When S1 Se1 W1 [R3m] is calculated with MACE-MPA-0+D3(BJ) (machine-learned potential), the cell volume per atom is 19 Å^3/atom. We ran DFT (PBEsol) on Cr2Te3 [R-3] and found that its highest spin moment of any atom is 2.744 μB. When Cr2Te3 (trigonal, Cr-deficient NiAs-type, P-31c) is measured, the ordered moment is 2.6 μB (for Cr, neutron diffraction). When LiZnB2 [P-6m2] (at 6 GPa) is calculated with WC, the electronic DOS in a window of about ±0.2 eV centered on the Fermi energy is 0.145 states/eV per atom. We ran LAK on Sr2ScNbO6 [I4/m] and found that its cell volume per atom is 13 Å^3/atom. We ran PBE+U on Cr1 O9 Si3 Sr1 [Cc] and found that its formation energy per atom is -3.0 eV atom⁻¹. We ran DFT (PBE) on Fe1 W1 [Cmmm] (+2% uniaxial deformation along [001]) and found that its total magnetic moment per atom is 0.0 Bohr magnetons per atom. When Ba2 Fe1 Nb1 O6 [Amm2] ((001) in-plane biaxial strain of -0.5%) is calculated with DFT (PBE), the cell volume per atom is 14 Å^3/atom. When Cu1 Sn2 Zn3 [Pmm2] ((100) in-plane biaxial strain of +1.5%) is calculated with DFT (PBE), the electronic DOS in a window of about ±0.2 eV centered on the Fermi energy is 0.306 states/eV per atom. We ran DFT (PBE) on In2 N6 Sc3 Y1 [Cm] (-2.25% uniaxial deformation along [100], cell otherwise fixed) (remark: doubtful) and found that its hole eff. mass (directional harmonic avg.) is 0.591 m₀. We ran revTPSS on C4 Ta3 V1 [Pmmm] (remark: doubtful: it includes the strain energy of another functional's geometry) and found that its formation energy per atom is -0.7 eV atom⁻¹. We ran r2SCAN meta-GGA on AgCd2FeTe4 [Cm] (+3% biaxial strain in the (001) plane) and found that its calculated bandgap is 0.0 eV. When ordered W0.25Mo0.75 [R-3m] is calculated with DFT (PBEsol), the lattice parameter along the a axis is 8.871 Å, the lattice parameter c is 2.720 Å, the ρ is 12.68 g/cm^3 and the average nearest-neighbor distance is 2.717 Å. When trigonal Te [P3_121] (ε_biax = +2% in the (0001) plane, all other strains zero) is calculated with PBE+D3+SOC, the lowest optical phonon frequency at Γ (imaginary shown as negative) is 89.70 1/cm. When wurtzite SiGe [P63mc] is calculated with r2SCAN meta-GGA, the cell volume per atom is 21 Å^3/atom. We ran DFT (PBEsol) on Be1 Mg1 O2 [P3m1] and found that its G_Hill is 53.63 GPa, its E_VRH is 143.9 GPa, its single-crystal elastic constant C11 is 214.1 GPa, its single-crystal elastic constant C12 is 116.3 GPa and its single-crystal elastic constant C13 is 102.5 GPa. We ran DFT (PBEsol) on Ca2 O6 Ti1 V1 [P4/mmm] (remark: doubtful) and found that its formation energy per atom is -3.0 eV atom⁻¹. When P1 Se1 [P-3m1] is calculated with B3LYP (remark: doubtful: the step to a band edge, which was taken from another method's bands, may not hold here), the calculated bandgap is 0.5 eV. We ran DFT (PBE) on O1 V1 [I4/mmm] (under 8 GPa) and found that its lattice parameter along the a axis is 2.981 Å, its lattice parameter c is 4.206 Å, its ρ is 5.948 g/cm^3, its average nearest-neighbor distance is 2.103 Å, its shortest O–X distance (X in the first shell) is 2.103 Å and its distance from oxygen to the furthest atom in its first coordination sphere is 2.108 Å. Experimentally, O1 V1 (cubic, defect NaCl type, Fm-3m) at ambient pressure has a density of 5.76 g/cm³. When Cu2 Ga1 In1 O4 [P-3m1] is calculated with SevenNet-l3i5 (machine-learned potential), the bulk modulus K is 140 GPa. We ran SevenNet-0 (machine-learned potential) on Co4 Fe1 Ni1 [P3m1] and found that its formation energy per atom is 0.1 eV atom⁻¹. When HfN [P63/mmc] (-3% biaxial strain in the (0001) plane) is calculated with DFT (PBEsol), the elastic strain energy is 44.03 meV atom⁻¹ and the mean in-plane stress (negative in compression) is -20.62 GPa. When Ge3 S1 Se3 Sn1 [Pm] (under 2 GPa) is calculated with HSE06 hybrid DFT, the calculated Eg^dir is 1.288 eV. When Co1 Ni1 W2 [P4/mmm] is calculated with DFT (PBE) (remark: not the ground state), the calculated bandgap is 0.0 eV. We ran PBE+D3(BJ) on 1T-HfS2 [P-3m1] and found that its lattice parameter along the a axis is 3.598 Å, its lattice parameter c is 5.755 Å, its ρ is 6.243 g/cm^3, its average nearest-neighbor distance is 2.536 Å, its shortest Hf–X distance (X in the first shell) is 2.536 Å and its distance from hafnium to the furthest atom in its first coordination sphere is 2.536 Å. As measured, it has a = 3.635 Å (CdI2 type) and a density of 6 g/cm³ (hexagonal).